DFT results

Task: estimate the HSE06 result for the neutral Sb self-interstitial in Sr2Sb2O2S3 (C2/m, monoclinic) (27 atoms/cell).
Answer: calculated largest eigenvalue gap in the neighborhood of the Fermi level 0.475 eV, calculated E_LUMO − E_HOMO 0.475 eV, M_tot per cell 1 μ_B and maximum atom-resolved spin moment 0.147 μ_B
In experiments on undoped Sr2Sb2O2S3 (P21/c), the band gap is 2.44 eV (powder, diffuse reflectance).

Task: estimate the vdW-DF result for Bi incorporated on the In sublattice in chalcopyrite InAgTe2 (substitution level 1/10) (remark: doubtful: it includes the strain energy of another functional's geometry).
Answer: energy of substitution 0.88 eV

Q: What does rev-vdW-DF2 give for the (010) surface plane of ZrRb2Cl4Br2 (C2/m, monoclinic) (10.9 Å thick film)?
A: The electron affinity (EA) is 3.81 eV.

Task: estimate the r²SCAN result for the (001) surface plane of Y-Pd-Ni compound Y4PdNi (C2/c, monoclinic) (10.2 Å thick film).
Answer: electron work function 3.01 eV

Task: estimate the PBEsol result for the (001) surface plane of Co-Ni compound Co2Ni (I41/amd, tetragonal) (20.7 Å thick film).
Answer: magnetic moment per atom 1.33 μ_B/atom

Q: What does PBEsol give for the (001) surface plane of AgYSSe (P21, monoclinic) (13.0 Å thick film)?
A: The E_surf is 0.60 J/m2.

Task: estimate the LDA result for neutral antisite Hg on the Si sublattice in Hg2SiTe4 (I-42m, tetragonal) (35 atoms/cell).
Answer: calculated largest eigenvalue gap in the neighborhood of the Fermi level 0.724 eV and calculated E_LUMO − E_HOMO 0.000 eV

Q: What does HSE06 give for VOF2 (P21/c) (remark: doubtful)?
A: The calculated largest eigenvalue gap in the neighborhood of the Fermi level is 3.173 eV.

Q: What does r²SCAN give for Rh incorporated on the Ir sublattice in Ti-Cr-Ir compound Ti2CrIr (Fm-3m, cubic) (substitution level 1/8) (remark: doubtful: it includes the strain energy of another functional's geometry)?
A: The energy of substitution is 0.71 eV.

Q: What does PET-OMat-S (machine-learned potential) give for the Sr-Mg-In compound Sr3MgIn2 (P4/mmm, tetragonal) (remark: doubtful: it relaxed to a cell whose proportions differ from the given one's by over 8%)?
A: The enthalpy of formation is -0.32 eV atom⁻¹.

Task: estimate the PET-OMat-S (machine-learned potential) result for VCoAs (Pnma).
Answer: volume 12.8 A^3/atom

Q: What does r²SCAN give for the (100) surface of Zr2AlSi2 (Immm) (7.7 Å film)?
A: The electron work function is 4.21 eV.

Q: What does r²SCAN give for a neutral Ti-on-Ir antisite in Ti3Ir2Ga3 (P-62m) (24-atom cell, from the pure elements)?
A: The defect formation enthalpy ΔH_f is 2.98 eV.

Q: What does PBEsol give for a neutral Sn vacancy (site 1 of 3) in Sn3GeO8 (Pmmm) (24-atom cell, from the pure elements)?
A: The defect formation enthalpy ΔH_f is 12.19 eV.

Q: What does r²SCAN give for a neutral C interstitial in Sr3Pt4Zn4 (I-42m) (33-atom cell)?
A: The near-Fermi-level density of states (DOS, window half-width ≈ 0.4 eV) is 0.355 states/eV per atom.

Task: estimate the GAM result for the (10-10) surface plane of Co-Ag-Al compound CoAgAl2 (P-3m1, trigonal) (9.8 Å thick film).
Answer: electron work function 4.17 eV